We ran PBEsol on Au2Ga2SeTe3 in Fmm2 (on the lattice of In2Ga2SeTe3) and found that its mean nearest-neighbor separation is 2.595 Å and its mean Au-site bond distance (CN = 10) is 3.347 Å.

We ran GW (G0W0 from PBEsol) on AlN in P63/mmc and found that its calculated band gap is 3.26 eV. Experiment gives AlN (hexagonal) a band gap of 6.2 eV (300 K, direct).

We ran PET-MAD-S 1.6 (machine-learned potential) on orthorhombic ordered Cd0.75Zn0.25Te in Cmmm and found that its E_form is -0.37 eV atom⁻¹.

When delta-molybdenum mononitride in P63mc (-3% biaxial strain in the (0001) plane) is calculated with PBE, the average DOS within approximately ±0.4 eV of the Fermi level is 0.443 states/eV per atom.

We ran PBE+D3(BJ) on ZrTe2 in P-3m1 (+2% biaxial strain in the (0001) plane) and found that its average volume per atom is 29.2 Å³ per atom.

When orthorhombic In2TeO in Ima2 is calculated with HSE06@PBE, the calculated E_g (direct) is 1.456 eV.

When monoclinic Mg3ZnS3Se in Pm is calculated with PBEsol, the E_form is -1.22 eV atom⁻¹.

We ran SCAN on CsSnCl2Br in P4/mmm (+3% biaxial strain in the (001) plane) and found that its average volume per atom is 37.9 Å³ per atom.

When cubic CsNaSe in F-43m is calculated with r2SCAN, the electron effective mass m* is 0.32 mₑ.

When ZrTi7N8 in P2/m (+2.4% uniaxial strain along [001]) is calculated with PBEsol, the lattice parameter along the a axis is 5.186 Å, the lattice constant b is 2.984 Å, the lattice parameter c is 10.22 Å, the density ρ is 5.741 g/cm^3, the mean nearest-neighbor separation is 2.106 Å and the shortest N–neighbor distance in the first coordination shell is 2.073 Å.

When In2GaAs2Sb in Cm is calculated with r2SCAN, the shortest As–neighbor distance in the first coordination shell is 2.456 Å and the longest As bond length in the first coordination shell is 2.653 Å.

We ran PBEsol on rhombohedral ScGaO3 in R3c (-3% uniaxial strain along [0001]) and found that its electron effective mass m* is 0.51 mₑ.

When tetragonal tantalum phosphide in I41md (+2.25% shear strain between [100] and [001]) is calculated with PBEsol, the strain energy is 2.727 meV per atom and the stress in shear is 2.532 GPa.

We ran PBE on rock-salt zirconium nitride in Fm-3m (remark: without LO-TO splitting) and found that its maximum zone-center phonon frequency (no LO-TO splitting) is 477 cm^-1.

We ran LDA (VWN) on NbPt2Si3 in Pmc21 and found that its calculated band gap is 0.00 eV.

We ran LDA on tetragonal CuBiOTe in P4/nmm and found that its average DOS within approximately ±0.2 eV of the Fermi level is 0.103 states/eV per atom.

We ran r2SCAN on monoclinic zinc tetraphosphide in P21/c (on the lattice of CdP4) and found that its mean nearest-neighbor separation is 2.283 Å and its mean Zn-site bond distance (CN = 6) is 2.769 Å.

We ran PBEsol on orthorhombic BaSrSnTiO6 in Pmmm and found that its lattice parameter along the a axis is 4.030 Å, its lattice constant b is 5.669 Å, its lattice parameter c is 5.691 Å, its density ρ is 6.227 g/cm^3, its mean nearest-neighbor separation is 2.148 Å and its shortest Sr–neighbor distance in the first coordination shell is 2.822 Å.

When monoclinic ordered Mg0.25Zn0.75O in Cm (+1.5% biaxial strain in the (001) plane) is calculated with CHGNet 0.3.0+D3(BJ) (machine-learned potential), the average volume per atom is 12.2 Å³ per atom.

When KNbO3 in Pm-3m (-1.2% uniaxial strain along [111]) is calculated with LDA, the average volume per atom is 12.3 Å³ per atom. Measurements on unstrained KNbO3 (P4mm) find a volume of 12.98 Å³/atom (diffraction).

We ran PBEsol on rock-salt BaO in Fm-3m and found that its density ρ is 6.011 g/cm^3, its mean nearest-neighbor separation is 2.767 Å, its lattice parameter along the a axis is 5.534 Å and its mean O-site bond distance (CN = 6) is 2.767 Å. Measurements on BaO (Fm-3m) find a density of 5.992 g/cm³ (cubic, single crystal, 298 K) and a = 5.52 Å (powder, X-ray diffraction).

When KI in Fm-3m (at 8 GPa) is calculated with PET-MAD-S 1.6 (machine-learned potential), the average volume per atom is 32.5 Å³ per atom. Experiment gives KI (Fm-3m) at ambient pressure a volume of 44.09 Å³/atom (diffraction).

When rhombohedral Mg2SnHgO4 in R3m is calculated with PBE+D3(BJ), the average DOS within approximately ±0.2 eV of the Fermi level is 0.036 states/eV per atom.

We ran PBEsol on monoclinic TiWN in Cm and found that its average volume per atom is 11.9 Å³ per atom.

We ran r2SCAN on monoclinic Mo3Mn3IrPt in Pm and found that its calculated band gap is 0.00 eV.

We ran r2SCAN on monoclinic Ca2InVO6 in C2/m and found that its maximum local spin moment is 0.000 Bohr magnetons.

When cubic AuZn in Pm-3m (on the lattice of MnZn) is calculated with AM05, the average DOS within approximately ±0.4 eV of the Fermi level is 0.219 states/eV per atom.

When hexagonal GaBP2 in P-6m2 is calculated with LDA, the electron effective mass m* is 0.29 mₑ.

We ran PBEsol on zinc-blende FeN in F-43m (at 12 GPa) (remark: doubtful) and found that its average DOS within approximately ±0.2 eV of the Fermi level is 0.654 states/eV per atom and its average Fermi velocity is 3.668 10⁵ m/s.

We ran PBEsol on cubic Fe3NiP in Pm-3m and found that its maximum local spin moment is 2.068 Bohr magnetons.

We ran PET-OMat-S (machine-learned potential) on hexagonal PdNiSi in P-62m (+4.5% uniaxial strain along [0001]) and found that its average volume per atom is 12.9 Å³ per atom.

We ran LDA on cubic CuNi4FeS8 in F-43m and found that its average DOS within approximately ±0.4 eV of the Fermi level is 0.578 states/eV per atom.